Simulation summary

crystal; space group; system; method; remark; result; lab value
Ca2MgCo2; Immm, #71; -; PBEsol; -; lowest optical phonon at the zone centre (negative if imaginary) 119.9 cm⁻¹; -
wolframite-type magnesium molybdate; -; -; r2SCAN+rVV10; -; shortest distance from Mo to another atom 1.776 Å; -
InAsO4 (indium orthoarsenate); I-4, #82; -; PBEsol; -; "elastic constant C33 14.00 GPa; elastic constant C44 6.45 GPa; Poisson's ratio (Hill average) 0.328; longitudinal speed of sound in a polycrystal 2.475 km/s; transverse speed of sound in a polycrystal 1.253 km/s; elastic Debye temperature 157.7 K"; -
Sc2AlGaN4; R3m, #160; -; r2SCAN+D3(BJ); -; volume 10.0 Å³/atom; -
InAlN2; P3m1, #156; -; LDA; -; calculated smallest direct gap 0.983 eV; Al0.5In0.5N (alloy, wurtzite, P63mc): optical gap = 2.56 eV (film, sputtered on sapphire, degenerate n-type 10^20-10^21 cm-3, Burstein-Moss shifted)
MgCd2Hg2Te5; R3m, #160; -1% biaxial strain in the (0001) plane; HSE06; -; calculated smallest direct gap 0.884 eV; -
SrSn4Se2S3; Imm2; -; HISS+SOC; -; electron effective mass 0.19 m_e; -
ScRuNiGa; F-43m, #216; on the lattice of ScRuNiAl; PET-OMat-S (machine-learned potential); without LO-TO splitting; highest zone-center phonon 260 cm-1; -
MgZn4Te5; I-4m2; -; HSE06; -; electron effective mass 0.13 m_e; -
RbScIn2I6; R3, #146; -; r2SCAN; -; "density 4.033 g/cm³; mean distance to the nearest neighbour 3.078 Å; lattice constant a 8.518 Å; lattice constant c 22.04 Å; mean distance from the Sc site to its 6 nearest neighbours 2.912 Å"; -
Cu2Ge; Fm-3m; -; r2SCAN; -; formation energy 0.15 eV/atom; -
SiO2 (silicon(IV) oxide); I-42d, #122; -; r2SCAN; -; calculated smallest direct gap 6.556 eV; SiO2 (P42/mnm): optical gap = 8.75 eV (single crystal, 290 K, optical absorption threshold)
Ge6S2Se3Te; P2/m; -; MACE-MPA-0 (machine-learned potential); -; lowest optical phonon at the zone centre (negative if imaginary) -89.52 cm⁻¹; -
Sr2BaGa; P4mm, #99; -; r2SCAN+SOC; -; volume 44.2 Å³/atom; -
NiRh2Zn3; P4/mmm, #123; -; r2SCAN; -; "density of states within about 0.2 eV of the Fermi level 0.430 states/eV per atom; Drude plasma energy (mean over directions) 5.560 eV; Drude plasma energy (in the basal plane) 5.891 eV; Drude plasma energy (along c) 4.831 eV; resistivity times mean free path, ρλ (mean over directions) 10.23 10⁻¹⁶ Ω m²; resistivity times mean free path, ρλ (in the basal plane) 9.062 10⁻¹⁶ Ω m²"; -
RbCdIrI4Cl2; C2, #5; -; HSE06; -; formation energy -0.93 eV/atom; -
rutile (titanium(IV) oxide); -; -; HSE06; -; calculated smallest direct gap 3.383 eV; smallest direct gap = 3.2 eV (rutile)
Cd3Zn3SeTe5; P3m1, #156; at 1 GPa; HSE06; -; lowest optical phonon at the zone centre (negative if imaginary) 20.70 cm⁻¹; -
LuB6 (lutetium hexaboride); Pm-3m, #221; -; PBEsol; without LO-TO splitting; highest zone-center phonon 1396 cm-1; -
Y3Sc5O4; C2, #5; -; HSE06; -; volume 17.3 Å³/atom; -
In2O3 (diindium trioxide); P63/mmc, #194; at 6 GPa; SevenNet-l3i5 (machine-learned potential); -; lowest optical phonon at the zone centre (negative if imaginary) 65.65 cm⁻¹; -
Pt5Cu4; I4/mmm; -; HSE06; -; volume 13.9 Å³/atom; -
Mg2Au3Sb; P-3m1, #164; on the lattice of Mg2Ir3Sb; HSE06; -; density of states within about 0.2 eV of the Fermi level 0.210 states/eV per atom; -
SrCd2F6; P-31m, #162; -; PET-MAD-S 1.6+D3(BJ) (machine-learned potential); -; "elastic constant C44 31.38 GPa; Poisson's ratio (Hill average) 0.377; longitudinal speed of sound in a polycrystal 4.116 km/s; transverse speed of sound in a polycrystal 1.832 km/s; elastic Debye temperature 241.8 K"; -
In5N3As2; R-3m, #166; -; PET-OMat-S (machine-learned potential); -; "shear modulus (Hill average) 33.55 GPa; Young's modulus (Hill average) 90.18 GPa; elastic constant C11 133.3 GPa; elastic constant C12 90.66 GPa; elastic constant C13 68.47 GPa; elastic constant C33 146.2 GPa"; -
chalcopyrite GaAlN2; -; +2.4% biaxial strain in the (100) plane, other dimensions held; r2SCAN; -; "mean distance to the nearest neighbour 1.934 Å; shortest distance from Al to its first shell of neighbours 1.917 Å; longest distance from Al to its first shell of neighbours 1.917 Å"; -
HfS2; C2/m; -; evGW0@r2SCAN; -; calculated smallest direct gap 2.154 eV; -
NiPd4Al5; P4/mmm, #123; -; LDA (VWN); -; density of states within about 0.2 eV of the Fermi level 0.331 states/eV per atom; -
KRbTe; F-43m, #216; -; WC; -; lowest optical phonon at the zone centre (negative if imaginary) 87.18 cm⁻¹; -
BeCd3S2Se2; R3m, #160; -; PBEsol; doubtful; static dielectric constant 10.2; -
quartz-type germanium(IV) oxide; -; +1.5% biaxial strain in the (0001) plane; PBEsol; -; static dielectric constant 6.3; unstrained GeO2 (phase not stated): static permittivity = 7.44 (in the basal plane, 298 K, infrared)
BaAu2Ga2; I4/mmm, #139; -; HSE12; -; volume 23.5 Å³/atom; -